{"compound": "Cd4HgZnTe6", "space_group": "P3m1", "system": "+2% uniaxial strain along [0001]", "method": "PET-OMat-S (machine-learned potential)", "mean atomic volume [Å³ per atom]": 36}
{"compound": "barium magnesium tantalate (Ba3MgTa2O9)", "space_group": "P-3m1", "method": "mBJ", "electron effective mass [m_0]": 0.85}
{"compound": "Ge2H6O2Se", "space_group": "Cmcm", "method": "r²SCAN+D3(BJ)-ATM", "remark": "without LO-TO splitting", "highest phonon wavenumber at q = 0 (without LO–TO splitting) [cm^-1]": 2226}
{"compound": "ordered CdSe0.5Te0.5", "space_group": "P-4m2", "system": "uniaxial [100] strain of +3%", "method": "r²SCAN", "reciprocal of the direction-averaged inverse hole effective mass [m_0]": 0.227, "strain energy E_s [meV atom⁻¹]": 3.382, "σ (uniaxial, tension positive) [GPa]": 1.202}
{"compound": "ordered In0.5Al0.5O", "space_group": "Cm", "method": "MACE-MPA-0 (machine-learned potential)", "softest optical mode frequency at q = 0 (negative if unstable) [cm^-1]": 56.99}
{"compound": "silver phosphate (Ag3PO4)", "space_group": "P-43m", "method": "GGA-PBEsol", "mean atomic volume [Å³ per atom]": 14, "measured": "Ag3PO4 (P-43n): volume 13.68 Å³/atom (diffraction)"}
{"compound": "BaCr2O5", "space_group": "Pmmn", "system": "uniaxial [001] strain of +1.5%", "method": "AK13", "calculated E_g^dir [eV]": 1.010}
{"compound": "CaNiGa6", "space_group": "P4/mmm", "method": "MACE-MPA-0 (machine-learned potential)", "B_0 [GPa]": 59}
{"compound": "C14H14Cl2N2O4Pt", "space_group": "C2/c", "system": "at 1.5 GPa", "method": "HSE06+D3", "remark": "doubtful", "reciprocal of the direction-averaged inverse hole effective mass [m_0]": 3.943}
{"compound": "NiO", "space_group": "Fm-3m", "system": "+1.6% biaxial strain in the (001) plane, other dimensions held", "method": "LDA", "remark": "not the ground state; doubtful", "strain energy E_s [meV atom⁻¹]": 7.550, "average in-plane stress (tensile positive) [GPa]": 8.414}
{"compound": "PbAs2S4", "space_group": "R-3m", "method": "r²SCAN", "remark": "doubtful: it includes the strain energy of another functional's geometry", "formation energy per atom [eV atom⁻¹]": -0.2}
{"compound": "hexagonal β-CuCNS", "system": "under uniaxial strain of -4.5% in the [11-20] direction, other dimensions fixed", "method": "HSE", "calculated E_g^dir [eV]": 3.612, "strain energy E_s [meV atom⁻¹]": 6.088, "σ (uniaxial, tension positive) [GPa]": -2.348, "measured": "CuCNS (rhombohedral beta-CuCNS, R3m): smallest direct gap 3.84 eV (film, UV-vis absorption)"}